With MACE-MPA-0 (machine-learned potential), we obtain for Zn3AsCl2Br (space group Pm) an average volume per atom of 28.2 A^3/atom.
With PBEsol, we obtain for wolframite-type InNbO4 an average volume per atom of 12.0 A^3/atom. When it is measured, the volume is 11.96 Å³/atom (diffraction).
With SevenNet-0 (machine-learned potential), we obtain for TaNbAsP (space group Cm) an average volume per atom of 17.0 A^3/atom.
With SevenNet-0 (machine-learned potential), we obtain for MnCo4Ni (space group P2/m) an average volume per atom of 11.0 A^3/atom.
With PBEsol, we obtain for SiGe2 (space group C222_1) an average volume per atom of 19.5 A^3/atom.
Calculations on AgCN (space group P6mm) with PET-MAD-S 1.6+D3(BJ) (machine-learned potential) (remark: doubtful: it relaxed to a cell whose proportions differ from the given one's by over 8%) yield an average volume per atom of 17.0 A^3/atom.
Calculations on Sr2PdAuIn4 (space group Amm2) with HISS yield an average volume per atom of 25.1 A^3/atom.
Calculations on HfFeAl5 (space group P4/mmm) (under 2.5 GPa) with PBEsol yield an average volume per atom of 15.5 A^3/atom.